Simulation summary

crystal; symmetry; system; theory; remark; result; measured
monoclinic SiGe3S4; Cm; -; HSE06+D3(BJ); -; "highest zone-center phonon frequency of the computed cell 546.7 1/cm; mixing energy relative to SiS and GeS in the Cmc21 structure 0.517 meV atom⁻¹"; -
hexagonal Pd3Pt3Ge2Si; P-6; -; DFT-PBEsol; -; intrinsic resistivity at 300 K 21.5 uOhm cm; -
Cu3In2FeS6; C2; -; PET-OMat-S (machine-learned potential); not the ground state; formation energy per atom -0.43 eV per atom; -
orthorhombic Zn4MgSeTe4; Imm2; -; DFT (LDA); -; hole conductivity effective mass (directional harmonic mean) 0.227 m_e; -
orthorhombic iron monoaluminide (FeAl); Imma; under 2 GPa; TPSS; -; net magnetization 0.94 μ_B/atom; -
BSiSbN4; R3; -; WC; -; calculated bandgap 2.79 eV; -
tetragonal AlGa2InP4; P-4m2; -; PET-OMAD-S (machine-learned potential); -; volume 21.5 Å³ per atom; -
Zn2SnSe4; I-42m; -; PET-OMat-S (machine-learned potential); -; formation energy per atom -0.54 eV per atom; -
orthorhombic AuAgBaS2; Cmme; -; DFT-PBEsol; doubtful; average electron effective mass 0.39 m_e; -
rhombohedral B4PAs2Sb; R3m; -; SevenNet-l3i5 (machine-learned potential); -; formation energy per atom 0.01 eV per atom; -
trigonal Al3GaAs3Sb; P3m1; -; DFT-r2SCAN; without LO-TO splitting; highest optical phonon frequency at Γ 377 1/cm; -
monoclinic HgCd5O6; C2/m; -; DFT-r2SCAN; -; "unit-cell edge length a 5.806 Å; b lattice parameter 10.03 Å; lattice parameter c 5.804 Å; theoretical density 8.965 g/cm³; mean NN distance 2.331 Å; angle β between the conventional lattice vectors a and c 109.8 °"; -
monoclinic AlInS2; C2/c; -; SG4; -; formation energy per atom -0.72 eV per atom; -
Sc3LaAl8; P3m1; -; DFT-PBEsol; -; "softest optical mode frequency at q = 0 (negative if unstable) 120.9 1/cm; ρ_ab (phonon-limited, 300 K) 37.74 uOhm cm; phonon-limited resistivity along the c axis at room temperature 31.50 uOhm cm; electron-phonon coupling constant λ 0.335; electron mean free path (EMFP) at room temperature 5.654 nm"; -
trigonal K2FrF3; P-3m1; -; DFT-PBEsol; -; "softest optical mode frequency at q = 0 (negative if unstable) 50.56 1/cm; mean clamped-ion dielectric constant 2.303; mean long-wavelength refractive index 1.518; optical anisotropy Δn (n_e − n_o) -0.036"; -
orthorhombic CdZnI4; P222_1; -; DFT-r2SCAN; -; volume 41.3 Å³ per atom; -
trigonal CSi3Ge4; P3m1; -; PET-OMat-S (machine-learned potential); -; volume 19.5 Å³ per atom; -
rhombohedral chromium silicon telluride (CrSiTe3); R-3; +1.6% strain applied along the [1-100] axis; PET-OMat-S+D3(BJ) (machine-learned potential); -; "energy difference ΔE with respect to the unstrained lattice 1.583 meV atom⁻¹; uniaxial stress (+ tensile, − compressive) 1.265 GPa"; -
monoclinic V3Ba2O9; P2_1; -; DFT-PBEsol; -; volume 14.6 Å³ per atom; volume 14.70 Å³/atom (diffraction)
monoclinic Hg2Cu4SiGeS8; Pm; -0.5% strain applied along the [100] axis; DFT-HSE06; -; "calculated direct band gap 1.473 eV; energy difference ΔE with respect to the unstrained lattice 0.180 meV atom⁻¹; uniaxial stress (+ tensile, − compressive) -0.585 GPa"; -
hexagonal Ga2Cu2ZrY; P-6m2; -; DFT-r2SCAN; -; softest optical mode frequency at q = 0 (negative if unstable) 74.84 1/cm; -
TaNSe; C2/m; -; r2SCAN+D3(BJ)-ATM; -; formation energy per atom -0.85 eV per atom; -
monoclinic Al3GaAs2PSb; Pm; -0.5% (001) biaxial strain; GFN1-xTB (tight binding); -; softest optical mode frequency at q = 0 (negative if unstable) -30.28 1/cm; -
Cr2FeAl; Pmmm; +1.2% biaxial strain in the (001) plane; DFT-PBEsol; doubtful; "DOS within ~0.2 eV of E_F 0.866 states/eV per atom; mean Fermi velocity ⟨v_F⟩ 2.331 10⁵ m/s; near-E_F spin polarization -64.23 %; highest spin moment of any atom 1.392 μ_B; energy difference ΔE with respect to the unstrained lattice 3.764 meV atom⁻¹; average in-plane stress (tensile positive) 4.420 GPa"; -